Computed values

HSE06 run on TiFeIrAl in F-43m, No. 216 finished: theoretical bandgap = 1.62 eV
DD-r2SCANH with spin-orbit coupling run on Lu2I5Cl in F222, No. 22 finished: theoretical bandgap = 5.34 eV
r2SCAN run on Cu6Cd3Sb4Se12 in R3, No. 146 finished: theoretical bandgap = 0.33 eV
r2SCAN+rVV10 run on CuMgHg2GaTe5 in C2221 finished: theoretical bandgap = 0.56 eV
HSE06 run on 24R-SiC finished: theoretical bandgap = 2.61 eV; vs lab value: band gap 2.73 eV (24R)
DD-r2SCANH run on KMgHF2 in Pmma, No. 51 finished: theoretical bandgap = 8.67 eV
r2SCAN run on GdCo2 in Fd-3m, No. 227 finished: theoretical bandgap = 0.00 eV
r2SCAN+rVV10 run on BeAl2Se4 in P-42m finished: theoretical bandgap = 2.83 eV
DD-RSH-CAM with spin-orbit coupling run on rhombohedral KNbO3 in R3m finished: theoretical bandgap = 4.61 eV
HSE06 run on orthorhombic AgSCN in Pnnm, No. 58 finished: theoretical bandgap = 3.55 eV; vs lab value: AgSCN (C2/c): band gap 3.4 eV (powder, nanostructure, diffuse reflectance)
HSE06 run on SrAl2O(BO3)2 in R32 finished: theoretical bandgap = 6.39 eV
HSE06 run on NaLa2BiSeS in P-3m1, No. 164 (remark: without spin-orbit coupling) finished: theoretical bandgap = 0.27 eV
HSE06+D3 run on SbSiTe3 in P-31c, No. 163 finished: theoretical bandgap = 0.71 eV; vs lab value: SbSiTe3 (R-3): band gap 0.6 eV (powder, optical absorption edge)
HSE06 run on Ca4SnO5 in I4/m, No. 87 finished: theoretical bandgap = 2.58 eV
r2SCAN run on BaLaY3Si3O13 in P21 finished: theoretical bandgap = 5.28 eV
r2SCAN run on KTaSb2O6 in P-3m1, No. 164 finished: theoretical bandgap = 3.18 eV
HSE06 run on Be3As2 in I-42d finished: theoretical bandgap = 1.11 eV
HSE06 run on PbHf(BO3)2 in R-3, No. 148 finished: theoretical bandgap = 5.60 eV
DD-r2SCANH with spin-orbit coupling run on NaAsSeS in Cc finished: theoretical bandgap = 1.80 eV
HSE06 run on Te3O8 in C2, No. 5 finished: theoretical bandgap = 2.69 eV
HSE06 run on marcasite-type RuTe2 in Pnnm, No. 58 finished: theoretical bandgap = 1.08 eV; vs lab value: RuTe2 (phase not stated): band gap 0.25 eV (thermal gap)
HSE06 run on AuAlTe2 in I-42d, No. 122 finished: theoretical bandgap = 1.13 eV
HSE06 run on Cs2NaSbF6 in Fm-3m, No. 225 finished: theoretical bandgap = 5.47 eV
r2SCAN run on Tl2Ru2O7 in Fd-3m finished: theoretical bandgap = 0.07 eV